LDA (VWN) run on TaRuSb [F-43m] finished: calculated band gap = 0.59 eV
HSE06 run on WRuIrRh [No. 22] finished: calculated band gap = 0.00 eV
r2SCAN+SOC run on InAl4Sb3As2 [R3m] finished: calculated band gap = 0.65 eV
r2SCAN+SOC run on tantalum diboride [No. 59] finished: calculated band gap = 0.00 eV; vs lab value: TaB2 (phase not stated): band gap = 0 eV (metallic, no gap)
OFR2 run on CaGa2P2O7 [No. 155], on the lattice of CaGa2As2O7 finished: calculated band gap = 3.33 eV
GLLB-SC run on HfZrO4 [I-4m2], +0.75% biaxial strain in the (001) plane finished: calculated band gap = 7.15 eV
HSE06 run on SrCa4CdSe6 [No. 12] finished: calculated band gap = 2.89 eV
r2SCAN run on La3NOS2 [No. 12] finished: calculated band gap = 2.28 eV
SCAN0 run on RbKBaSnI6 [No. 146] finished: calculated band gap = 4.43 eV
LDA run on Pb3MgSe2Te2 [No. 160] finished: calculated band gap = 0.39 eV
r2SCAN run on delafossite PdCoO2, +1.5% uniaxial strain along [1-100], other dimensions held finished: calculated band gap = 0.00 eV; vs lab value: unstrained PdCoO2 (delafossite, R-3m): band gap = 0 eV (metallic, no gap)
revPBE0 run on Na2Al2Po3Te [Fmm2] finished: calculated band gap = 2.36 eV
HSE06 run on VNb3C2P2 [No. 156] finished: calculated band gap = 0.00 eV
r2SCAN run on Bi2In2S3O3 [No. 1] finished: calculated band gap = 1.62 eV
MS-B86bl run on Rb3Cr3Se2S4 [No. 1] finished: calculated band gap = 1.72 eV
PBEsol run on La3Y3Bi3Te2Se [No. 8] finished: calculated band gap = 0.00 eV
HSE06 run on SrNa2SiS3Se [No. 8] finished: calculated band gap = 3.81 eV
r2SCAN run on KYS2 [No. 194] finished: calculated band gap = 2.79 eV; vs lab value: KYS2 (R-3m): band gap = 4.01 eV (doped, band edge in photoluminescence excitation)
sX-LDA run on B2AsSb [R3m], +2.4% biaxial strain in the (0001) plane finished: calculated band gap = 1.06 eV
HISS+SOC run on Ca2AgAuCu2Si4 [C222] finished: calculated band gap = 0.00 eV
PBEsol run on Ba3LaO4 [No. 12], -1.5% biaxial strain in the (001) plane finished: calculated band gap = 0.00 eV
LDA run on CaY2InN [No. 123] finished: calculated band gap = 0.00 eV
GW (G₀W₀@PBEsol) run on silicon dioxide [No. 20] finished: calculated band gap = 8.70 eV; vs lab value: SiO2 (phase not stated): band gap = 9.0 eV (indirect)
B1WC run on ordered Cs0.5Na0.5MgSb0.25As0.75 [No. 107] finished: calculated band gap = 1.58 eV